According to evGW@r2SCAN, SiH8 in I-4m2 (at 2 GPa) has a theoretical bandgap of 11.49 eV.

According to GW (G₀W₀@r2SCAN), a 2D form of Sn2SeTe (in-plane εxx = εyy = -1.2%) has a theoretical bandgap of 0.66 eV.

At the AM05 level, cinnabar cadmium(II) telluride in #152 (remark: doubtful: the gap is so narrow that the bands may be crossed or inverted) shows a theoretical bandgap of 0.14 eV. In experiments on CdTe (F-43m), the band gap is 1.4 eV (p-type electrode).

According to mTASK, Ti3C2Si in P63/mmc (at 6 GPa) has a theoretical bandgap of 0.00 eV. Experimentally, Ti3C2Si (P63/mmc) at ambient pressure has a band gap of 0 eV (a metal, no gap).

According to HSE06, trigonal Li3YAs2 in #164 has a theoretical bandgap of 0.64 eV.

At the r2SCAN+rVV10 level, tetragonal Ta8Pb in #139 shows a theoretical bandgap of 0.00 eV.

At the TM level, tetragonal PdInSb4 in #123 shows a theoretical bandgap of 0.00 eV.

According to evGW@r2SCAN, orthorhombic BaCu2TiS4 in #23 (at 1.5 GPa) has a theoretical bandgap of 2.15 eV.